## ordered Ga0.75Al0.25As0.75Sb0.25(11-20) in No. 156, 4.1 Å film
GGA-PBE results
ionization potential: 5.43 eV

## PtCs2Cl3I3(11-20) in No. 160, 12.1 Å film
GGA-PBEsol results
ionization potential: 5.74 eV

## rutile-type silicon(IV) oxide(001), 4.0 Å film
RPBE results
ionization potential: 6.83 eV
experiment: SiO2 (amorphous): ionisation energy = 9.4 eV

## rock-salt tin(II) selenide(001) in No. 225, 6.0 Å film
GGA-PBE results
ionization potential: 4.16 eV
experiment: SnSe (orthorhombic (GeS-type, Pnma)): ionisation energy = 4.92 eV ((100) face, XPS secondary cut-off)

## calcium molybdenum oxide (CaMoO4), (001) surface slab, about 8 Å thick, with Se for the outermost O
r²SCAN results
ionization potential: 6.00 eV

## ordered W0.5Mo0.5Se2 in No. 59, 2D sheet, 1 layer
GGA-PBE results
ionization potential: 5.20 eV

## CdMgCl4 in C2/m, sheet, 5 layers
PBE0 results
ionization potential: 9.21 eV

## CdI2, sheet, under +2.25% of biaxial strain in its plane
GGA-PBEsol results
ionization potential: 6.44 eV

## V2LuYO8(100) in No. 119, 7.1 Å film
GGA-PBE results
ionization potential: 7.36 eV

## chalcopyrite SnMgAs2(110) in No. 122, 4.3 Å film
HSE06@PBE results
ionization potential: 5.84 eV

## AlGaInAs3(11-20) in No. 156, 6.2 Å film
r²SCAN results
ionization potential: 5.37 eV

## PbMgO2 in No. 99, 2D sheet, 4 layers
r2SCAN+rVV10 results
remark: doubtful
ionization potential: 4.38 eV

## 2H-Si0.5Ge0.5(10-10), 10.2 Å film, hydrogen-capped
GGA-PBE results
ionization potential: 4.42 eV

## In5As3Sb2 in I-4m2, (100) surface, 6.7 Å film
GGA-PBEsol results
ionization potential: 4.60 eV

## 1T-MnLi2O2(0001), 20.9 Å film
PW91 results
ionization potential: 1.65 eV

## cubic scandium(III) nitride(110), 9.6 Å film
RPBE results
ionization potential: 3.25 eV